Simulation summary

* Ca3Pt2Ge3 (Cmcm, No. 63): DFT (PBEsol) V/N 20.6 Å³ per atom
* Sc4Co3Ru (P4/mmm), (110) surface: r2SCAN meta-GGA work function Φ 4.12 eV
* Zn3O(SO4)2 (P21/m, No. 11): HSE06 hybrid DFT calculated Eg (direct) 5.68 eV
* HfNi15Sn4 (P4/mmm, No. 123): r2SCAN meta-GGA shear modulus 88 GPa, Young modulus 228 GPa
* NaWO3 (Pm-3m): r2SCAN meta-GGA V/N 11.7 Å³ per atom [measured: volume 11.41 Å³/atom (diffraction)]
* Li2SrGeS4 (I-42m, No. 121), (100) slab: r2SCAN meta-GGA E_surf 0.50 J/m2
* Cu3Al (Pmmn): r2SCAN meta-GGA bulk modulus B 152 GPa
* AgCuAl2O4 (P-6m2, No. 187): r2SCAN meta-GGA V/N 10.5 Å³ per atom